Crystal & Symmetry & System & experiment & Functional & Remark & Result \\
\hline
Cs2CrFeCl6 & C2/m & - & - & HSE & - & net magnetic moment μ 0.80 μB/atom \\
Ta2NbGe6 & - & (001) film, about 14 Å thick ({0001} on the underlying hexagonal axes), with W for the outermost Ta & - & GGA-PBE & - & work function 4.60 eV \\
CdZnS$_{2}$ (11$\bar{2}$0) & #160 & film 6.0 angstroms in thickness & - & GGA-PBEsol & - & electron affinity (EA) 4.02 eV \\
In$_{3}$NP$_{2}$ (11$\bar{2}$0) & #156 & film 3.9 angstroms in thickness & - & r2SCAN+D4 & - & surface energy per unit area 0.58 J/m^2 \\
hexagonal gallium monophosphide (10$\bar{1}$0) & - & film 9.9 angstroms in thickness & GaP (F-43m): electron affinity = 4 eV (300 K) & r²SCAN & - & electron affinity (EA) 3.77 eV \\
aluminium oxide & - & (100) film, thickness of about 12 Å, with substitution of the outermost Al by Sc & - & GLLB-SC & - & calculated minimum direct band gap 8.277 eV \\
rhombohedral boron nitride & - & sheet, 3-layer slab & BN (R3m): optical gap = 6.15 eV (film, 1 layer, 4 K, deep-UV reflectance contrast) & HSE & - & calculated band gap 5.60 eV \\
Ti$_{2}$NbAl$_{9}$ & #12 & Sn replacing Al (site 1 of 4), 1 out of 18 & - & GGA-PBE & doubtful: it relaxed to a cell whose proportions differ from the given one's by over 8% & electronic DOS in a window of about ±0.4 eV centered on the Fermi energy 0.335 states/eV per atom \\
InGaAlAs3 & Cm & (010) surface, 6.2 Å film & - & PBE+D3 & - & ionisation energy 5.05 eV \\
YScAl$_{2}$N$_{4}$ & #10 & Zn replacing Al (site 1 of 2), 1 out of 8 & - & HSE & doubtful & total spin magnetic moment of the cell 0.500 Bohr magnetons; highest spin magnetic moment among all atomic sites 0.069 Bohr magnetons \\
SnPb$_{2}$Ge$_{3}$ & #119 & neutral Ge antisite on the Sn site, vs. pure elements, 30 atoms/cell & - & MACE-MPA-0 (machine-learned potential) & - & defect formation energy 0.10 eV \\
K$_{2}$ZrWO$_{6}$ & #123 & - & - & GGA-PBEsol & doubtful & electronic DOS in a window of about ±0.4 eV centered on the Fermi energy 0.082 states/eV per atom \\
vacancy-ordered double perovskite K2PtBr6 & Fm-3m & (111) surface, 6.1 Å film & - & GGA-PBE & - & calculated band gap 1.56 eV \\
hafnium zirconate (010) & #11 & film 5.4 angstroms in thickness & - & GGA-PBEsol & - & electron affinity (EA) 2.79 eV \\
CuGaI4 & I-4 & Cd substituting for Cu, 1 in 5 & - & GGA-PBEsol & - & a-axis length 6.077 angstrom; length of lattice vector c 11.62 angstrom; average distance from the impurity site to the 4 nearest atoms 2.792 angstrom \\
V$_{6}$Bi$_{3}$Sb & #160 & - & - & r²SCAN & - & average volume per atom 18.7 Å³/atom \\
ZrTaS$_{2}$Se$_{2}$ & #6 & - & - & PET-MAD-S 1.6 (machine-learned potential) & doubtful: it includes the strain energy of another functional's geometry & ΔE$_{f}$ -1.34 eV/atom \\
hafnium indium carbide MAX phase & - & - & - & GGA-PBEsol & - & electronic DOS in a window of about ±0.4 eV centered on the Fermi energy 0.282 states/eV per atom \\
wurtzite zinc monoxide (10$\bar{1}$0) & - & film 11.4 angstroms in thickness & ionisation energy = 8 eV ((10-10) face) & GGA-PBEsol & - & ionisation energy 5.75 eV \\
graphite (carbon) & #194 & - & a = 2.461, c = 6.709 Å (hexagonal graphite, 293 K, average of several determinations, X-ray diffraction), density = 2.25 g/cm³ (hexagonal (graphite)) & rev-vdW-DF2 & - & a-axis length 2.466 angstrom; length of lattice vector c 6.608 angstrom; density 2.293 g/cc; nearest-neighbor distance averaged over all atoms 1.424 angstrom; mean interlayer d-spacing 3.304 angstrom \\
MnReGe2 & P21 & (001) surface, 14.4 Å film & - & r²SCAN & - & calculated band gap 0.00 eV \\
Ti$_{3}$Co & #221 & - & - & GGA-PBE & - & average volume per atom 15.2 Å³/atom \\
Sc$_{2}$BiO$_{4}$Br (101) & #123 & film 10.8 angstroms in thickness & - & MACE-MPA-0 (machine-learned potential) & - & surface energy per unit area 0.39 J/m^2 \\
ZrSnSe$_{4}$ & #12 & sheet, 1-layer-thick film & - & vdW-DF-cx & - & work function 5.93 eV \\
TiRu$_{2}$GeO$_{8}$ & #71 & - & - & GGA-PBE & - & density 5.858 g/cc; nearest-neighbor distance averaged over all atoms 1.933 angstrom; a-axis length 5.919 angstrom; b lattice parameter 6.492 angstrom; length of lattice vector c 6.649 angstrom; average distance from Ru to its 6 nearest neighbors 1.992 angstrom \\
Al$_{3}$NPAs (11$\bar{2}$0) & #156 & film 3.7 angstroms in thickness & - & GGA-PBE & - & electron affinity (EA) 3.70 eV \\
MgZnGe$_{2}$O$_{6}$ & #146 & - & - & SevenNet-0 (machine-learned potential) & - & average volume per atom 10.2 Å³/atom \\
SiO2 & Pna21 & (100) surface, 5.1 Å film & SiO2 (amorphous): electron affinity = 0.9 eV (298 K) & HSE06@PBE & - & electron affinity (EA) 2.26 eV \\
C$_{2}$As$_{2}$Te & #164 & - & - & r2SCAN+D3(BJ) & - & a-axis length 3.150 angstrom; length of lattice vector c 9.506 angstrom \\
BaFe2S3 & Cmcm & (110) surface, 6.8 Å film & - & SevenNet-l3i5 (machine-learned potential) & - & surface energy per unit area 0.19 J/m^2 \\
WSSe & #8 & sheet, 2-layer slab & - & LDA & doubtful & ionisation energy 5.33 eV \\
Ba$_{2}$ScTaS$_{6}$ (11$\bar{2}$0) & #148 & film 14.1 angstroms in thickness & - & PET-OMAD-S (machine-learned potential) & - & surface energy per unit area 0.49 J/m^2 \\